Computed values

Formula  Space group  Case  Functional  Remark  Result  experiment
V2Sb3O8  C2/c, monoclinic  -  PBE+U  -  lattice parameter a 12.77 Å; unit-cell edge length b 5.121 Å; c-axis length 11.31 Å; β angle of the conventional unit cell 98.00 degrees  -
Ni4Bi3Sb  P-6m2, hexagonal  [1-100] axis strained uniaxially by +3%  DFT (PBEsol)  -  volume per atom 18.5 Å^3/atom  -
wolframite-type InVO4  P2/c, monoclinic  -  DFT (PBEsol)  -  calculated direct gap Eg,dir 1.641 eV  -
ordered PbS0.5Se0.5  -  two-dimensional crystal  WC  doubtful  electron affinity 3.12 eV  -
rock-salt LiCl  -  -  DFT (PBE)  -  effective mass of electrons 0.47 mₑ  -
Ti2NbCo9  Cmmm  +3.6% uniaxial strain along [100], other dimensions held  DFT (r2SCAN)  -  average nearest-neighbor distance 2.503 Å; minimum first-shell coordination distance d_min of Nb 2.536 Å; distance from Nb to its farthest first-shell neighbor 2.609 Å  -
rhombohedral BiAlO3  R3c  -  DFT (PBE)  -  formation energy -2.05 eV per atom  -
BiAl3O6  R3, rhombohedral  -  MACE-MPA-0 (machine-learned potential)  -  bulk elastic modulus 171 GPa  -
W2Ag  Fmmm, orthorhombic  -  DFT (PBE)  -  distance from W to its farthest first-shell neighbor 3.278 Å  -
GaB5P6  Cm, monoclinic  biaxial ε∥ = -0.75%, (001) plane  MACE-MPA-0 (machine-learned potential)  -  E(ε) − E(0) 1.355 meV/atom; mean in-plane stress σ∥ (positive = tensile) -2.297 GPa  -
ThCrSe3  Cmcm, orthorhombic  -  DFT (r2SCAN)  doubtful: it includes the strain energy of another functional's geometry  formation energy -1.44 eV per atom  -
SiGe7  Cm  at 2 GPa  DFT (r2SCAN)  -  volume per atom 21.9 Å^3/atom  -
fcc Au  -  -  DFT (PBEsol)  -  DOS within ~0.2 eV of EF 0.284 states/eV per atom; mean Fermi velocity ⟨vF⟩ 13.36 10⁵ m/s; G_VRH 23.99 GPa; Young's modulus E in the Hill approximation 68.85 GPa; second-order elastic constant C11 194.3 GPa; second-order elastic constant C12 167.7 GPa  shear modulus = 27 GPa (polycrystal, pure, annealed), Young's modulus = 80 GPa (fcc, 298 K), C11 = 186 GPa (single crystal, 298 K, adiabatic), C12 = 162.8 GPa (A1, single crystal, 298 K, adiabatic)
TiNiCuAl  P4mm, tetragonal  -  PET-OMat-S (machine-learned potential)  -  bulk elastic modulus 134 GPa  -
GaBO2S  Ima2  -  DFT (PBEsol)  -  density ρ 3.598 g/cm³; average nearest-neighbor distance 1.668 Å; lattice parameter a 4.783 Å; unit-cell edge length b 9.015 Å; c-axis length 6.191 Å; average S-site bond length (2 nearest neighbors) 2.327 Å  -
rutile TiO2  P42/mnm  -  hybrid DFT (HSE06)  -  calculated direct gap Eg,dir 3.144 eV  smallest direct gap = 3.2 eV (rutile)
ordered Si0.5Ge0.5  P21/m, monoclinic  biaxial ε∥ = +2.4%, (001) plane  GFN1-xTB (tight binding)  without LO-TO splitting  highest phonon wavenumber at q = 0 (without LO–TO splitting) 398 cm-1  Si0.5Ge0.5 (diamond-type random alloy, Fd-3m): highest zone-centre phonon = 490 cm⁻¹ (film, 300 K, Raman scattering)
Ru  Fm-3m, cubic  -  PW91  -  DOS within ~0.4 eV of EF 1.122 states/eV per atom  -
FeNbSe4  P2/m, monoclinic  under an applied pressure of 3 GPa  rev-vdW-DF2  -  DOS within ~0.2 eV of EF 0.572 states/eV per atom; spin polarisation near the Fermi level -33.25 %; highest spin magnetic moment among all atomic sites 0.697 μ_B  -
cinnabar-type HgTe  -  -  DFT (r2SCAN)  -  volume per atom 32.8 Å^3/atom  HgTe (F-43m): volume = 34.01 Å³/atom (diffraction)
hexagonal BN  -  [0001] axis strained uniaxially by -0.75%  non-SCC DFTB+LJ (tight binding)  doubtful  reciprocal of the direction-averaged inverse hole effective mass 0.948 mₑ  -
ScIn3O6  R3  +1.6% biaxial strain in the (0001) plane, other dimensions held  MACE-MPA-0 (machine-learned potential)  -  E(ε) − E(0) 7.985 meV/atom; mean in-plane stress σ∥ (positive = tensile) 5.977 GPa  -
Ca2LaTaO6  I4/m, tetragonal  -  DFT (PBE)  -  volume per atom 14.8 Å^3/atom  -
HfMoO5  Pmn21  at 2 GPa  HSE06@PBE  -  calculated direct gap Eg,dir 2.412 eV  -
NbSe2  -  sheet, +1% uniaxial strain in its plane, at right angles to a shortest lattice vector  DFT (PBEsol)  -  WF 5.61 eV  -
TaSbO5  Cmmm, orthorhombic  -  DFT (PBEsol)  -  formation energy -1.87 eV per atom  -
Cd4S2SeTe  P3m1, trigonal  P3m1 atomic arrangement with 10% mixed pairs  WC  doubtful: it includes the strain energy of another functional's geometry  energy per atom referenced to the P3m1-ordered phase with 40% unlike pairs -2.796 meV/atom  -
As8Te9  R-3m, rhombohedral  -  r2SCAN+D3(BJ)  -  DOS within ~0.4 eV of EF 0.155 states/eV per atom  -
zinc-blende AlSb  -  -  PBE+D3(BJ)  -  calculated direct gap Eg,dir 1.618 eV  smallest direct gap = 2.39 eV (zincblende, at zone centre, extrapolated to 0 K)
Bi2FeAlO6  R3, rhombohedral  biaxial ε∥ = +2%, (0001) plane  PBEsol0  not the ground state  highest spin magnetic moment among all atomic sites 4.193 μ_B  -
ordered ReS1.5Te0.5  P3m1, trigonal  -  DFT (PBEsol)  -  magnetic moment per atom 0.00 μB per atom  -
MnFeCo3Ni3  P-4m2, tetragonal  biaxial ε∥ = +1%, (001) plane  DFT (PBE)  -  magnetic moment per atom 1.49 μB per atom  -